Zr4SnB2N2 (space group P63mc)
functional: r2SCAN
volume: 14 Å³/atom

orthorhombic silver molybdate (space group #63)
functional: r²SCAN+rVV10
volume: 15 Å³/atom
lab value: Ag2MoO4 (Fd-3m): volume 14.45 Å³/atom (298 K, diffraction)

hexagonal AuScO₂ (space group #194)
functional: r2SCAN
volume: 14 Å³/atom

rhombohedral Pb₃CdI₈ (space group #166)
functional: r²SCAN+rVV10
volume: 41 Å³/atom

cubic cesium titanium trichloride (space group #221)
functional: r²SCAN+U
volume: 28 Å³/atom

trigonal FeNiRh₂Zn₂ (space group #164)
functional: r2SCAN
volume: 13 Å³/atom

monoclinic ordered RuSe₀.₂₅S₁.₇₅ (space group #6)
functional: r2SCAN
volume: 16 Å³/atom

monoclinic RbY₃(CN₂)₅ (space group #11)
functional: r2SCAN
volume: 14 Å³/atom

monoclinic Sr₂Ca₃O(O₂)₄ (space group #12)
functional: r2SCAN
volume: 13 Å³/atom

tetragonal ordered Cs₀.₅Li₀.₅Al₂SbTe₂ (space group #119)
functional: optB86b-vdW
volume: 32 Å³/atom

cubic Mn₂WSi (space group #225)
functional: r2SCAN
volume: 12 Å³/atom

monoclinic Na₁₂Nb₄O₁₅(O₂) (space group #8)
functional: HSE06
volume: 12 Å³/atom

cubic Dy₃SbO₆ (space group #199)
functional: r2SCAN
volume: 15 Å³/atom

monoclinic Cs₂SiSe₃ (space group #12)
functional: r²SCAN+rVV10
volume: 36 Å³/atom

trigonal KCr₆Te₈ (space group #147)
functional: r2SCAN
volume: 27 Å³/atom

trigonal KNb₁₂C₆O₆ (space group #162)
functional: r2SCAN
volume: 14 Å³/atom